First-principles data

arsenopyrite (iron arsenic sulfide) by r²SCANh → calculated direct gap E_g^dir 1.65 eV, calculated band gap with SOC 1.37 eV, ρ 6.41 g/cm^3, energy relative to the most stable decomposition products 196 meV/atom; vs experiment: band gap = 0.78 eV, density = 6.1 g/cm³ (arsenopyrite, 298 K)
CdMg₂S₃ (space group No. 43) by HSE06 → calculated direct gap E_g^dir 3.57 eV
digallium pentatelluride (Ga₂Te₅) (space group No. 12) by HSE06 → calculated direct gap E_g^dir 1.22 eV; vs experiment: Ga2Te5 (I4/m): smallest direct gap = 1.36 eV (film, optical absorption corrected for scattering)
PdCuRbSe₅ (space group No. 11) by HSE06 → calculated direct gap E_g^dir 1.85 eV, calculated band gap with SOC 1.76 eV
AlInMnSe₄ (space group No. 82) by HSE06 → calculated direct gap E_g^dir 2.55 eV
Ti₂Sc₂O₇ (space group No. 12) by HSE06 → calculated direct gap E_g^dir 3.81 eV
TiZr₃Ca₄O₁₂ (space group No. 2) by HSE06 → calculated direct gap E_g^dir 4.62 eV, calculated band gap with SOC 4.61 eV, ρ 4.51 g/cm^3, energy relative to the most stable decomposition products 13 meV/atom
cesium lanthanum double tungstate (CsLaW₂O₈) (space group No. 126) by HSE06 → calculated direct gap E_g^dir 6.13 eV, ρ 6.02 g/cm^3, energy relative to the most stable decomposition products -28 meV/atom